Simulation summary

Crystal, Symmetry, System, Theory, Remark, Result, observed
rock-salt MgS, Fm-3m, "+2% biaxial strain in the (001) plane, other dimensions held", DFT (PBE), -, calculated lowest direct bandgap 3.431 eV, -
B2 thallium chloride, -, -, r2SCAN meta-GGA, -, cell volume per atom 28.1 Å3/atom, volume = 29.68 Å³/atom (diffraction)
thallium iodide, -, "2D sheet, +3% equibiaxial in-plane strain", r2SCAN meta-GGA, -, EA 2.41 eV, -
triclinic TiVP4O14, No. 1, -, DFT (PBE), -, first-shell O bond distance (max.) 1.625 Å, -
monoclinic Ge5Si7, No. 8, -, DFT (PBE), -, calculated lowest direct bandgap 0.671 eV, -
monoclinic Ba2LaTaO6, No. 12, -, DFT (PBEsol), -, cell volume per atom 16.0 Å3/atom, -
cubic aluminum phosphide, -, +0.8% (001) biaxial strain, r2SCAN meta-GGA, -, harmonic mean of the directional hole effective masses 0.422 m_e; strain energy E_s 1.125 meV/atom; mean biaxial stress (tension positive) 1.099 GPa, -
rhombohedral AuAg3In, No. 160, -0.75% (0001) biaxial strain, r2SCAN meta-GGA, -, cell volume per atom 18.5 Å3/atom, -
tetragonal Ba2ZrPbO6, No. 123, -, SevenNet-0 (machine-learned potential), -, bulk modulus B 119 GPa, -
HgZnSe2, R3m, -, PET-OMat-S (machine-learned potential), doubtful: it includes the strain energy of another functional's geometry, total energy with respect to the P-3m1 structure -112.1 meV/atom, -
monoclinic CoCu3Al5, No. 10, 6 GPa, PW91, doubtful, maximum local spin moment 0.000 μ_B, -
ScGa2AlO6, P4/mmm, at 9 GPa, DFT (PBEsol), -, volumetric strain -6.059 %, -
monoclinic Cr3Se4, No. 12, ferromagnetic (010) sheets with alternating magnetization, revTPSS, -, cell volume per atom 18.6 Å3/atom, -
monoclinic Si2CGe, No. 8, -1% (001) biaxial strain, DFT (PBEsol), -, a-axis lattice constant 12.80 Å; b 3.407 Å; c-axis lattice parameter 8.529 Å; ρ_calc 3.932 g/cc; mean nearest-neighbour (NN) spacing 2.027 Å; minimum distance from Ge to its nearest neighbors 2.279 Å, -
anatase TiO2, I41/amd, "+2.4% uniaxial strain along [001], other dimensions held", rev-vdW-DF2, -, strain energy E_s 3.583 meV/atom; tension-positive uniaxial stress 4.072 GPa, -
cubic cesium lead chloride, -, -, vdW-DF-cx, -, harmonic mean of the directional hole effective masses 0.196 m_e, -
trigonal Ge2Sn, No. 164, -, GFN1-xTB (tight binding), -, cell volume per atom 26.9 Å3/atom, -
Al3As2Sb, P3m1, on the lattice of Ga3As2Sb, DFT (PBE), -, electron band mass 0.09 m_e, -
orthorhombic NbMoN2, No. 44, -, r2SCAN meta-GGA, -, a-axis lattice constant 2.915 Å; b 11.41 Å; c-axis lattice parameter 5.035 Å; ρ_calc 8.599 g/cc; mean nearest-neighbour (NN) spacing 2.200 Å; minimum distance from Mo to its nearest neighbors 2.201 Å, -
orthorhombic Ba3HfF10, No. 47, -, DFT-LDA, doubtful: it includes the strain energy of another functional's geometry, ΔE_f -3.98 eV/atom, -
tetragonal CaHg2Sb2, No. 139, -, PET-MAD-S 1.6 (machine-learned potential), doubtful: it relaxed to a cell whose proportions differ from the given one's by over 8%, cell volume per atom 30.3 Å3/atom, -
tetragonal Cs2LiBiBr6, No. 123, in the Cs2LiBiI6 lattice, DFT (PBEsol), -, calculated lowest direct bandgap 1.027 eV, -
monoclinic MgCdZn4O6, No. 10, +1.6% (001) biaxial strain, DFT (PBEsol), doubtful, harmonic mean of the directional hole effective masses 0.721 m_e, -
rhombohedral MnFeOS, No. 160, -, DFT-LDA, -, total magnetic moment per atom 1.86 μ_B/atom, -
tetragonal Tl2PbSnI6, No. 123, -, DFT (PBE), -, ΔE_f -0.62 eV/atom, -
monoclinic Ge8Si7C, No. 8, -2.4% [001] uniaxial strain, GFN1-xTB (tight binding), -, cell volume per atom 21.1 Å3/atom, -
Ge3Si3N8, Pm, +2% biaxial strain in the (100) plane, DFT (PBE), -, cell volume per atom 12.0 Å3/atom, -
rhombohedral GdYP2, No. 166, -, DFT (PBE), -, ΔE_f -1.64 eV/atom, -
rhombohedral YScGa2N4, No. 166, -, DFT-LDA, -, electron band mass 0.43 m_e, -
molybdenum diselenide, -, "2D sheet, -2% equibiaxial in-plane strain", DFT (PBEsol), -, strain energy E_s 12.00 meV/atom; mean in-plane 2D stress (positive = tensile) -3.140 N/m, -
tetragonal Ru3Co2Ni, No. 123, -, PW91, -, density of states within about 0.2 eV of the Fermi energy 1.530 states/eV per atom; spin polarization near E_F -31.24 %; maximum local spin moment 1.415 μ_B, -
hexagonal KCo2In9, No. 191, -, MACE-MPA-0 (machine-learned potential), -, cell volume per atom 24.6 Å3/atom, "volume = 23.63 Å³/atom (293 K, diffraction)"